DFT results

Formula & Space group & Case & Theory & Remark & Result & lab value \\
\hline
Sm$_{3}$NiSi$_{2}$ & Pnma & - & r²SCAN & - & ΔE$_{f}$ -0.75 eV per atom & - \\
LaCo$_{2}$(10-11) slab & P6/mmm & - & r²SCAN & on (10−11), next to Co and La & E$_{ads}$(dissociated H$_{2}$, adjacent fragments, r2SCAN) -1.35 eV & - \\
Ag$_{2}$CdSnSe$_{3}$S & Cm & - & r2SCAN+rVV10 & - & mass per unit volume 5.58 g/cm^3; energy above the convex hull of competing phases 18 meV atom⁻¹; cohesion energy 3.18 eV per atom & - \\
TiNi$_{27}$Si$_{26}$(210) slab & Pm-3m & treated as non-magnetic & r²SCAN & perhaps lowered by a distortion & surface formation energy 0.81 J m-2 & - \\
As4Se2S3 & C2/c & (010) surface & band alignment in G0W0 (on r2SCAN's bands) & the crystal distorts in a learned potential & ionisation potential of the most stable crystal face from one-shot GW 5.86 eV; E$_{vac}$ − E$_{CBM}$ (G_0W_0) 4.21 eV & - \\
Hg$_{3}$SeS$_{2}$(110) slab & C2 & - & r²SCAN & - & surface formation energy 0.16 J m-2 & - \\
AlGeTe & R-3m & - & r2SCAN+D4 & - & compression modulus 30 GPa & - \\
Cu$_{2}$ZnGeSe$_{2}$S$_{2}$ & Pmn2$_{1}$ & - & HSE & - & calculated bandgap energy 1.45 eV & Cu2ZnGeSe2S2 (alloy, I-4): band gap = 1.69 eV (film, external quantum efficiency edge) \\
Hg3CdTe4 & P-43m & interstitial Ag & r2SCAN+rVV10 & - & binding energy (BE) of one additional Ag atom -1.19 eV; V(host + one Ag atom) − V(host) 7.0 Å^3; change in total magnetization of the cell upon insertion of one Ag atom 0.00 Bohr magnetons & - \\
GdAu$_{2}$ & I4/mmm & - & r²SCAN & - & atomic volume 21.4 Å^3/atom & - \\
RhPd$_{3}$Si$_{8}$(110) slab & Pm-3m & - & r²SCAN & - & surface formation energy 1.02 J m-2 & - \\
Zr$_{31}$NbGa$_{16}$ & Fmm2 & - & r²SCAN & - & mass per unit volume 6.90 g/cm^3; energy above the convex hull of competing phases 3 meV atom⁻¹; cohesion energy 5.27 eV per atom; electronic density of states at the Fermi level N(E$_{F}$) 0.79 per eV per atom & - \\